Simulation summary

compound, space group, system, measured, method, remark, result
alpha-tungstia, "P4/nmm, #129", -, volume 13.83 Å³/atom (diffraction), r2SCAN, -, cell volume per atom 13.9 Å^3/atom
In3AlP2As2, R3m, on the lattice of Ga3AlP2As2, -, PBE, -, hole effective mass (harmonic mean over directions) 0.214 m₀
ScAl2N3, "P3m1, #156", -, -, PBEsol, -, theoretical density 3.333 g/cm3; mean nearest-neighbour distance 1.925 Å; a-axis lattice constant 3.193 Å; lattice parameter c 7.953 Å; average nearest-neighbor distance at the 4-coordinate Al site 1.929 Å
CoGa3, P42/mnm, -, -, PW91, -, DOS within ~0.4 eV of EF 0.397 states/eV per atom
In5P2As2Sb, Imm2, -, -, PBEsol, -, theoretical density 5.340 g/cm3; mean nearest-neighbour distance 2.619 Å; a-axis lattice constant 4.312 Å; lattice constant b 4.312 Å; lattice parameter c 30.36 Å; average nearest-neighbor distance at the 4-coordinate In site 2.638 Å
Mo3B, Cmcm, -, -, LDA (VWN), -, DOS within ~0.2 eV of EF 0.677 states/eV per atom
BiSb3Te6, "R3m, #160", -1% biaxial strain in the (0001) plane, -, PBE+D3(BJ), -, a-axis lattice constant 4.258 Å; lattice parameter c 60.52 Å; theoretical density 7.023 g/cm3; mean nearest-neighbour distance 3.039 Å; minimum first-shell distance around Bi 3.051 Å; longest center-to-vertex distance in the Bi coordination polyhedron 3.224 Å
WMoSe4, "P-6m2, #187", -, -, rVV10, -, lowest zone-center optical phonon frequency (negative if imaginary) 22.66 1/cm
ZrSnGe2O8, "Cmmm, #65", -, -, HSE06, -, "calculated direct gap Eg,dir 3.624 eV"
SnGeSi2O8, "C2, #5", -, -, r2SCAN, -, "a-axis lattice constant 7.114 Å; lattice constant b 7.089 Å; lattice parameter c 7.184 Å; theoretical density 3.442 g/cm3; mean nearest-neighbour distance 1.660 Å; ∠(a, c) of the conventional cell 90.11 deg"
indium(II) telluride, "P63/mmc, #194", at 2 GPa, "InTe (P63/mmc): band gap 1.8 eV (film, 2 layers, scanning tunnelling spectroscopy)", HSE06@PBE, -, calculated energy band gap 0.59 eV
cubic sodium tetraselenoantimonate, "I-43m, #217", -, a = 7.48 Å (powder XRD), PBE, -, a-axis lattice constant 7.554 Å; theoretical density 3.903 g/cm3; mean nearest-neighbour distance 2.738 Å; minimum first-shell distance around Sb 2.520 Å; longest center-to-vertex distance in the Sb coordination polyhedron 2.520 Å
Sc3Ga2AlN6, "Cm, #8", at 4 GPa, -, r²SCAN+D3(BJ), -, average electron effective mass 0.76 m₀
HgZn3S4, P3m1, -, -, PBE, -, average electron effective mass 0.12 m₀
TiV2NbO8, Cmmm, -, -, SevenNet-0 (machine-learned potential), -, cell volume per atom 11.0 Å^3/atom
TaVN2, "P4/mmm, #123", -, -, LDA, -, ⟨vF⟩ 5.049 10⁵ m/s
TiMoSi4, Amm2, "+1.6% uniaxial strain along [100], other dimensions held", -, PBEsol, -, "DOS within ~0.2 eV of EF 0.657 states/eV per atom; strain-induced change in total energy 2.541 meV per atom; σ (uniaxial, tension positive) 3.690 GPa"
Ge4S2SeTe, -, free-standing 2D crystal, -, PBEsol, doubtful, ionization energy 4.32 eV
Pt3NiGe2Si2, "Pm, #6", -, -, r2SCAN, -, DOS within ~0.2 eV of EF 0.281 states/eV per atom
GeSi7C8, P3m1, +1% uniaxial strain along [0001], -, r2SCAN, -, "hole effective mass (harmonic mean over directions) 0.588 m₀; strain-induced change in total energy 1.787 meV per atom; σ (uniaxial, tension positive) 5.408 GPa"
Cu2MnPbS4, "I-42m, #121", -, -, PBEsol, -, theoretical density 5.358 g/cm3; mean nearest-neighbour distance 2.297 Å; a-axis lattice constant 5.567 Å; lattice parameter c 10.35 Å; average nearest-neighbor distance at the 4-coordinate Pb site 2.722 Å
Ru3Ge, "Pm-3m, #221", -, -, PBEsol, -, cell volume per atom 13.6 Å^3/atom
WMoN2, P-6m2, P-6m2 order with 12% unlike pairs, -, PBEsol, -, a-axis lattice constant 2.835 Å; lattice parameter c 11.37 Å; theoretical density 12.91 g/cm3; mean nearest-neighbour distance 2.159 Å
dicobalt phosphide, "Fm-3m, #225", +1.5% biaxial strain in the (001) plane, unstrained Co2P (Pnma): volume 10.92 Å³/atom (diffraction), PET-OMat-S (machine-learned potential), -, cell volume per atom 11.7 Å^3/atom